{"compound": "NiO₂Zn", "space_group": "R3̄m", "system": "cell parameters taken from CdNiO₂", "method": "LDA (VWN)", "largest spin moment on one atom [μB]": 1.504}
{"compound": "AlF₅Fe", "space_group": "Immm", "system": "+2.25% uniaxial deformation along [010], cell otherwise fixed", "method": "DFT-PBEsol", "largest spin moment on one atom [μB]": 3.561, "energy relative to the unstrained cell [meV/atom]": 2.139, "uniaxial stress, positive in tension [GPa]": 3.299}
{"compound": "chromium vanadate-III", "method": "DFT-HSE06", "largest spin moment on one atom [μB]": 2.858, "measured": "ordered moment 2.1 μB (for Cr, 4.2 K)"}
{"compound": "Ag₅Eu", "space_group": "P6/mmm", "system": "under biaxial strain of -1% in the (0001) plane", "method": "DFT-PBE", "largest spin moment on one atom [μB]": 6.605, "energy relative to the unstrained cell [meV/atom]": 1.418, "mean in-plane stress, positive in tension [GPa]": -1.080}
{"compound": "HfO₄V", "space_group": "I4̄m2", "system": "ferromagnetic", "method": "LAK", "largest spin moment on one atom [μB]": 1.080}
{"compound": "potassium manganese fluoride", "space_group": "P4/mmm", "method": "rSCAN", "largest spin moment on one atom [μB]": 4.597, "measured": "KMnF3 (Pnma): ordered moment 4.8 μB (for Mn, 10 K, neutron powder diffraction)"}
{"compound": "As2FeAlO6", "space_group": "R3m", "method": "DFT-PBEsol", "largest spin moment on one atom [μB]": 3.974}
{"compound": "KNiO₉V₃", "space_group": "R3", "method": "PBE+U", "largest spin moment on one atom [μB]": 1.790}
{"compound": "Fe2Co4InPb", "space_group": "R-3m", "method": "DFT (LDA)", "largest spin moment on one atom [μB]": 3.036}
{"compound": "Ba2TiRuO6", "space_group": "P4/mmm", "system": "+1.5% biaxial strain in the (100) plane, other dimensions held", "method": "DFT-HSE06", "remark": "doubtful", "largest spin moment on one atom [μB]": 0.086}
{"compound": "CrNa₄O₆Ti", "space_group": "C2/c", "method": "PBE+U", "largest spin moment on one atom [μB]": 2.150}
{"compound": "cobalt(II) titanate", "space_group": "R3̄", "system": "ε_biax = +3% in the (101̄0) plane, all other strains zero", "method": "DFT-PBE", "largest spin moment on one atom [μB]": 2.479, "energy relative to the unstrained cell [meV/atom]": 20.71, "mean in-plane stress, positive in tension [GPa]": 9.941, "measured": "unstrained CoTiO3 (ilmenite, R-3): ordered moment 3.08 μB (for Co, 1.5 K, neutron powder diffraction)"}
{"compound": "FeO₇Sn₂Sr₂", "space_group": "P4̄2₁m", "method": "DFT-r2SCAN", "largest spin moment on one atom [μB]": 3.760}
{"compound": "Cr₂O₇Pb₄", "space_group": "Cmce", "method": "PBE+U", "largest spin moment on one atom [μB]": 2.900}
{"compound": "GdTlZn", "space_group": "P6₃/mmc", "system": "under biaxial strain of +1.6% in the (0001) plane", "method": "DFT-PBEsol", "largest spin moment on one atom [μB]": 6.897, "mean in-plane stress, positive in tension [GPa]": 2.090}
{"compound": "CoNa₂O₄Sn", "space_group": "C2/m", "system": "under biaxial strain of +2% in the (001) plane", "method": "r2SCAN+rVV10", "largest spin moment on one atom [μB]": 2.583}